crystal, space group, measured, theory, remark, result
RhSi, P21/c, "a = 4.589, b = 4.573, c = 5.524 Å (powder, on the paper's own axes)", BLYP, -, lattice constant a 4.716 Å; unit-cell parameter b 4.594 Å; cell parameter along the c axis 5.830 Å; crystallographic angle β 113.76 degrees
orthorhombic CsPbBr3, -, "a = 5.874 Å (perovskite, on the paper's own axes)", HSEsol, -, lattice constant a 8.385 Å; unit-cell parameter b 11.639 Å; cell parameter along the c axis 8.011 Å
η-AuSn4, Ccce, "a = 6.516 Å (298 K, Bond X-ray diffractometry, on the paper's own axes)", DFT-HSE06, -, lattice constant a 6.599 Å; unit-cell parameter b 11.798 Å; cell parameter along the c axis 6.534 Å
YbIn3, Pm-3m, a = 4.611 Å (diffraction), revTPSS, -, lattice constant a 4.535 Å
rock-salt LiCl, Fm-3m, "a = 5.13 Å (rock-salt (B1), 298 K)", DFT-PBEsol, -, lattice constant a 5.063 Å
cubic Cu3N, -, a = 3.807 Å (ReO3 type), DFT (LDA), -, lattice constant a 3.721 Å
HgIn2S4, Fd-3m, a = 10.812 Å (diffraction), BLYP, -, lattice constant a 11.291 Å
Mg3(BO3)2, Pnnm, "a = 4.497, b = 5.398, c = 8.416 Å (diffraction, on the paper's own axes)", r²SCAN+rVV10, -, lattice constant a 4.491 Å; unit-cell parameter b 5.371 Å; cell parameter along the c axis 8.386 Å
rock-salt KBr, Fm-3m, a = 6.597 Å (rock salt), RPBE, -, lattice constant a 6.924 Å
Ba2B10O17, P-1, -, DFT-r2SCAN, -, lattice constant a 6.741 Å; unit-cell parameter b 9.940 Å; cell parameter along the c axis 10.134 Å; crystallographic angle β 82.77 degrees; unit-cell parameter γ 72.96 degrees
AgTe, Pnma, "a = 20.1, b = 8.882, c = 4.614 Å (diffraction, on the paper's own axes)", r²SCAN+rVV10, -, lattice constant a 19.889 Å; unit-cell parameter b 8.942 Å; cell parameter along the c axis 4.656 Å
V6O13, C2/m, "a = 11.922, b = 3.68, c = 10.138 Å (on the paper's own axes)", vdW-DF3-opt2, -, lattice constant a 11.867 Å; unit-cell parameter b 3.665 Å; cell parameter along the c axis 10.101 Å; crystallographic angle β 100.75 degrees
SrHI3O9, P2_1/c, -, DFT-r2SCAN, -, lattice constant a 7.077 Å; unit-cell parameter b 16.090 Å; cell parameter along the c axis 7.376 Å; crystallographic angle β 93.10 degrees
Heusler Pd2TiSn, Fm-3m, "a = 6.335 Å (cubic MnCu2Al-type full Heusler, 300 K, powder XRD)", rVV10, -, lattice constant a 6.511 Å
UO2, Fm-3m, a = 5.47 Å (cubic), DFT-PBE, -, lattice constant a 5.419 Å
Nb3Se5Cl7, P2_1/m, -, DFT (LDA), -, lattice constant a 7.472 Å; unit-cell parameter b 12.403 Å; cell parameter along the c axis 7.871 Å; crystallographic angle β 107.66 degrees
Ba3Sr2Ti5O15, C2/m, -, DFT-PBEsol, -, lattice constant a 16.702 Å; unit-cell parameter b 5.572 Å; cell parameter along the c axis 6.824 Å; crystallographic angle β 105.80 degrees
NbCo3, P6_3mc, -, revPBE+D3, -, lattice constant a 4.643 Å; cell parameter along the c axis 15.199 Å
CeCu2Si2, I4/mmm, "a = 4.103, c = 9.926 Å (ThCr2Si2 type, polycrystal, cast sample, <200 ppm Fe, X-ray Guinier powder)", DFT-r2SCAN, -, lattice constant a 4.065 Å; cell parameter along the c axis 9.925 Å
Cu2Sb, P4/nmm, "a = 3.99, c = 6.09 Å (Cu2Sb type)", DFT-r2SCAN, -, lattice constant a 3.998 Å; cell parameter along the c axis 6.060 Å
CoBr2, P-3m1, a = 3.728 Å (CdI2 type), RPBE, -, lattice constant a 3.834 Å; cell parameter along the c axis 7.741 Å
CaB6, Pm-3m, a = 4.145 Å (cubic), SCAN, -, lattice constant a 4.127 Å
Pd2Ga, Pnma, "a = 5.493, b = 4.064, c = 7.814 Å (diffraction, on the paper's own axes)", DFT (LDA), -, lattice constant a 5.424 Å; unit-cell parameter b 4.001 Å; cell parameter along the c axis 7.694 Å
SbTeI, C2/m, "a = 13.698, b = 4.229, c = 9.191 Å (monoclinic, single crystal, single-crystal XRD, on the paper's own axes)", BLYP, it relaxed far from the starting structure, lattice constant a 24.157 Å; unit-cell parameter b 4.480 Å; cell parameter along the c axis 13.867 Å; crystallographic angle β 144.93 degrees